Computed values

formula	symmetry	case	method	remark	calculated band gap [eV]	experimental value
trizinc divanadate	R-3m	(0001) biaxial strain, ε<sub>∥</sub> = +2%, ε<sub>⊥</sub> = 0	DFT (PBEsol)	-	2.70	unstrained Zn3V2O8 (Cmce): band gap 2.96 eV (powder, UV-vis absorption edge with integrating sphere)
Nb<sub>3</sub>Se	Pm-3n	fixed Nb<sub>3</sub>Te cell	hybrid DFT (HSE06)	-	0.00	-
C<sub>12</sub>H<sub>12</sub>Se<sub>4</sub>	C2/m	at 4.5 GPa	rVV10	-	1.20	-
AlNb<sub>2</sub>Ti	P4<sub>2</sub>/mmc	-	DFT (PBEsol)	-	0.00	-
BiNiAu<sub>5</sub>	P4/mmm	-	LAK	-	0.00	-
HoNaO<sub>2</sub>	C2/m	ordered, space group P2/m, 50% unlike pairs	PBEsol+U	-	3.81	-
Ti<sub>7</sub>HfO<sub>16</sub>	P1	-	hybrid DFT (HSE06)	-	3.94	-
KBa2O6I	R-3	-	HSE12s	doubtful: the cell's symmetry or starting geometry may have kept it from a lower structure	5.24	-
WMoZrO<sub>8</sub>	Cm	at 12 GPa	hybrid DFT (HSE06)	-	4.42	-
NaCl-type zinc monoselenide	-	at 8 GPa	hybrid DFT (HSE06)	-	0.00	ZnSe (phase not stated) at ambient pressure: band gap 2.7 eV (300 K, direct; zincblende and wurtzite not distinguished)
Ru<sub>5</sub>MnSi<sub>4</sub>	P4/mmm	-	mBEEF	not the ground state	0.00	-
niobium(II) oxide	P4/nmm	-	OFR2	-	0.00	NbO (Pm-3m): band gap 0 eV (a metal, no gap)